Within WC, Cd2Sn2Sr in I4/mmm (in the SrCd2Ge2 lattice) is found to have a density of states N(E) averaged over approximately E_F ± 0.2 eV of 0.395 states/eV per atom.
Within EAM (force field), B11 CuTi (+1.2% isotropic strain within the (100) plane) is found to have a volume of 14.9 Å3/atom. Experimentally, unstrained CuTi (P4/nmm) has a volume of 14.22 Å³/atom (diffraction).
BaF6Sn in Fm-3m was studied in HSE06, where its calculated E_g^dir equals 8.164 eV.
B2PSb in R3m (+1.5% uniaxial strain along [0001]) was studied in PBEsol, where its total energy per atom referenced to zero strain equals 3.072 meV/atom and its uniaxial stress (+ tensile, − compressive) equals 4.492 GPa.